* wolframite-type scandium tantalate [P2/c, monoclinic]: DFT-HSE06 formation energy -3.34 eV/atom
* monoclinic Cu16 Nb12 O48 Ta3 W1 [C2, monoclinic]: DFT-r2SCAN shear modulus 28 GPa, elastic modulus 70 GPa
* monoclinic Bi1 Cs5 Hf1 O3 [P2$_{1}$/m, monoclinic]: r2SCAN+rVV10 elongation ratio of the Wulff shape 1.5, flatness of the Wulff polyhedron 1.08, relative area of the most exposed facet family in the Wulff construction 22 %, mean surface energy of the equilibrium morphology 0.35 J m-2, formation energy of a 5-nanometer particle -1.766 eV/atom, equilibrium morphology sphericity 0.90
* orthorhombic Ni1 O2 Sr1 [P2$_{1}$2$_{1}$2$_{1}$, orthorhombic]: DFT-r2SCAN mass density 5.17 g/cm^3, decomposition energy ΔE$_{d}$ (compound minus competing phases) 18 meV atom⁻¹, cohesive energy per atom 5.10 eV/atom
* monoclinic Al5 Fe2 Hf2 Ir3 Os5 Ta2 Zr1 [C2, monoclinic], (201) face, spin-restricted: DFT-r2SCAN work function 4.56 eV
* rhombohedral Co1 Fe4 Ga2 [R$\bar{3}$m, rhombohedral], (11$\bar{2}$0) face: DFT-r2SCAN surface energy σ 1.89 J m-2
* orthorhombic C3 Re4 Tc1 [Cmcm, orthorhombic]: DFT-r2SCAN mass density 16.34 g/cm^3, decomposition energy ΔE$_{d}$ (compound minus competing phases) 154 meV atom⁻¹, cohesive energy per atom 7.34 eV/atom, electronic density of states at the Fermi level N(E$_{F}$) 0.34 per eV per atom
* Fe2Au [I4/mmm]: DFT-r2SCAN bulk modulus K 165 GPa
* hexagonal C3 S1 Zr4 [P6$_{3}$/mmc, hexagonal]: DFT-r2SCAN shear modulus 137 GPa, elastic modulus 333 GPa
* Nb15TcC16 [Im-3m]: DFT-r2SCAN bulk modulus K 314 GPa
* monoclinic In3 K1 O12 Ta3 W1 [Cm, monoclinic]: DFT-r2SCAN calculated band gap E$_{g}$ 0.00 eV
* orthorhombic Ni4 Sc1 Si1 [Cccm, orthorhombic]: DFT-r2SCAN bulk modulus K 184 GPa
* orthorhombic Al2 Cu1 Na1 S4 [Pmn2$_{1}$, orthorhombic]: DFT-r2SCAN shear modulus 22 GPa, elastic modulus 59 GPa
* monoclinic Ru1 Ta1 [P2/m, monoclinic]: DFT-r2SCAN mean atomic volume 15.8 Å³ per atom [experiment: Ru1 Ta1 (P4/mmm): volume 15.79 Å³/atom (diffraction)]
* Zr7Co4ZnAs8 [P3m1]: DFT-r2SCAN net spin moment 0.00 μB/atom
* orthorhombic C1 Ga2 Ir1 Ni6 Zn3 [Pmmm, orthorhombic]: DFT-r2SCAN mean atomic volume 11.6 Å³ per atom
* orthorhombic Cr1 F1 O1 [Pmmn, orthorhombic]: r2SCAN+U+rVV10 maximum local magnetic moment 2.45 Bohr magnetons, μ$_{0M}$ 0.00 T, ferromagnetic stabilization energy relative to the lowest competing magnetic order -1 meV per magnetic atom
* BeSiN2 [Pmc21]: DFT-r2SCAN energy separation to the next conduction band at the CBM 2.85 eV, smallest separation ΔE$_{min}$ to the next band for near-edge hole states 0.05 eV, effective hole mass m$_{h}$* along the direction of smallest mass 0.87 mₑ, largest principal effective mass of holes 5.77 mₑ, absolute VBM offset between spin channels 0.00 eV, splitting between the top two valence bands at the VBM 0.10 eV
* orthorhombic N5 Sc4 Zr1 [Cmmm, orthorhombic], (010) face: DFT-r2SCAN surface energy σ 1.44 J m-2
* monoclinic Br1 Li1 O2 Te1 [P2$_{1}$/m, monoclinic]: r2SCAN+rVV10 shear modulus 19 GPa, elastic modulus 49 GPa
* orthorhombic Ca1 Ge3 Pr1 [Cmcm, orthorhombic], (010) face: DFT-r2SCAN work function 2.28 eV
* Rb4Sc15S21 [Cm]: r2SCAN+rVV10 mean atomic volume 22.1 Å³ per atom
* tetragonal Ca1 Ga1 Ni1 [P4/nmm, tetragonal]: DFT-r2SCAN mass density 4.70 g/cm^3, decomposition energy ΔE$_{d}$ (compound minus competing phases) 26 meV atom⁻¹, cohesive energy per atom 3.64 eV/atom, electronic density of states at the Fermi level N(E$_{F}$) 0.72 per eV per atom
* tetragonal Cu1 Mg2 N2 [I4/mmm, tetragonal], (001) face: r2SCAN+rVV10 work function 3.74 eV